Calculated properties

[DFT-PBEsol] rhombohedral BaHfBi₂ (space group No. 166) (remark: without LO-TO splitting): highest-frequency Γ mode without LO–TO splitting = 124 cm-1
[rev-vdW-DF2] AlBN2 (space group Pm), +3.6% biaxial strain in the (100) plane (remark: without LO-TO splitting): highest-frequency Γ mode without LO–TO splitting = 1402 cm-1
[DFT-r2SCAN] tetragonal KAlS₂ (space group No. 115) (remark: without LO-TO splitting): highest-frequency Γ mode without LO–TO splitting = 481 cm-1
[HSEsol] hexagonal BaPt₃Ag₂ (space group No. 191) (remark: without LO-TO splitting): highest-frequency Γ mode without LO–TO splitting = 214 cm-1
[DFT-PBEsol] monoclinic Sr₂ZnNAs (space group No. 11) (remark: without LO-TO splitting): highest-frequency Γ mode without LO–TO splitting = 595 cm-1
[DFT-PBEsol] tetragonal HfPtPd₂ (space group No. 139) (remark: without LO-TO splitting): highest-frequency Γ mode without LO–TO splitting = 189 cm-1
[DFT-PBEsol] trigonal Sr₂GeSe₃ (space group No. 164) (remark: without LO-TO splitting): highest-frequency Γ mode without LO–TO splitting = 184 cm-1
[DFT-PBEsol] trigonal Al₄P₂AsSb (space group No. 156) (remark: without LO-TO splitting): highest-frequency Γ mode without LO–TO splitting = 425 cm-1
[DFT (LDA)] rhombohedral SrNiAu₂ (space group No. 160) (remark: without LO-TO splitting): highest-frequency Γ mode without LO–TO splitting = 209 cm-1
[DFT-PBEsol] SrPtO3 (space group P63mc), on the lattice of SrNiO3 (remark: without LO-TO splitting): highest-frequency Γ mode without LO–TO splitting = 680 cm-1
[EAM (force field)] orthorhombic Pt₅Cu (space group No. 65) (remark: without LO-TO splitting): highest-frequency Γ mode without LO–TO splitting = 194 cm-1
[DFT-HSE06] monoclinic HfNb (space group No. 11) (remark: without LO-TO splitting): highest-frequency Γ mode without LO–TO splitting = 202 cm-1
[DFT-r2SCAN] tetragonal In₂SbSe (space group No. 123) (remark: without LO-TO splitting): highest-frequency Γ mode without LO–TO splitting = 164 cm-1
[DFT-PBEsol] tetragonal SiSe₂ (space group No. 122), external pressure of 1.5 GPa (remark: without LO-TO splitting): highest-frequency Γ mode without LO–TO splitting = 450 cm-1 [experiment: SiSe2 (bulk chain structure of edge-sharing tetrahedra, Ibam) at ambient pressure: highest zone-centre phonon = 515 cm⁻¹ (Raman)]
[DFT (LDA)] B1 ScSe, +2% isotropic strain within the (001) plane (remark: without LO-TO splitting): highest-frequency Γ mode without LO–TO splitting = 265 cm-1
[DFT-r2SCAN] tetragonal Co₂AuCu (space group No. 123) (remark: without LO-TO splitting): highest-frequency Γ mode without LO–TO splitting = 237 cm-1
[DFT-r2SCAN] tetragonal PdCo₈ (space group No. 139), +3% isotropic strain within the (001) plane (remark: without LO-TO splitting): highest-frequency Γ mode without LO–TO splitting = 250 cm-1
[DFT-PBEsol] chalcopyrite MgSiP2 (space group I-42d), -2% uniaxial strain along [110] (remark: without LO-TO splitting): highest-frequency Γ mode without LO–TO splitting = 481 cm-1
[DFT-PBEsol] hexagonal YCuSn (space group No. 186) (remark: without LO-TO splitting): highest-frequency Γ mode without LO–TO splitting = 196 cm-1
[DFT-HSE06] Sr2BiTaO6 (space group Fm-3m) (remark: without LO-TO splitting): highest-frequency Γ mode without LO–TO splitting = 857 cm-1
[DFT-r2SCAN] cubic Ni₂P (space group No. 225) (remark: without LO-TO splitting): highest-frequency Γ mode without LO–TO splitting = 365 cm-1
[DFT-PBEsol] inverse perovskite La₃InO (remark: without LO-TO splitting): highest-frequency Γ mode without LO–TO splitting = 356 cm-1
[PET-OMat-S (machine-learned potential)] monoclinic HfO₂ (space group No. 12) (remark: without LO-TO splitting): highest-frequency Γ mode without LO–TO splitting = 774 cm-1 [experiment: HfO2 (monoclinic, P21/c): highest zone-centre phonon = 774 cm⁻¹ (highest Raman-active mode, Raman spectroscopy)]
[DFT-r2SCAN] trigonal Sr₂CaSe₃ (space group No. 164) (remark: without LO-TO splitting): highest-frequency Γ mode without LO–TO splitting = 232 cm-1
[MACE-MPA-0 (machine-learned potential)] MgScSi2 (space group P4/mmm), on the lattice of MgScGe2 (remark: without LO-TO splitting): highest-frequency Γ mode without LO–TO splitting = 245 cm-1
[rVV10] trigonal La₄Sb₂S₃ (space group No. 164) (remark: without LO-TO splitting): highest-frequency Γ mode without LO–TO splitting = 222 cm-1
[PET-OMat-S (machine-learned potential)] orthorhombic Ga₃AlNAs₃ (space group No. 25) (remark: without LO-TO splitting): highest-frequency Γ mode without LO–TO splitting = 431 cm-1
[rVV10] monoclinic Pt₃TeS₅ (space group No. 8) (remark: without LO-TO splitting): highest-frequency Γ mode without LO–TO splitting = 328 cm-1
[DFT-r2SCAN] rhombohedral VFe₄AlSn₂ (space group No. 166) (remark: without LO-TO splitting): highest-frequency Γ mode without LO–TO splitting = 307 cm-1
[DFT-PBEsol] Au2Al (space group P63/mmc) (remark: without LO-TO splitting): highest-frequency Γ mode without LO–TO splitting = 322 cm-1
[PET-OMAD-S+D3(BJ) (machine-learned potential)] monoclinic AuPS₂ (space group No. 8), +2.4% [001] uniaxial strain, lateral dimensions fixed (remark: without LO-TO splitting): highest-frequency Γ mode without LO–TO splitting = 621 cm-1
[DFT-HSE06] tetragonal In₂Al₂SbAs₃ (space group No. 115), uniaxial [001] strain of -0.75% (remark: without LO-TO splitting): highest-frequency Γ mode without LO–TO splitting = 356 cm-1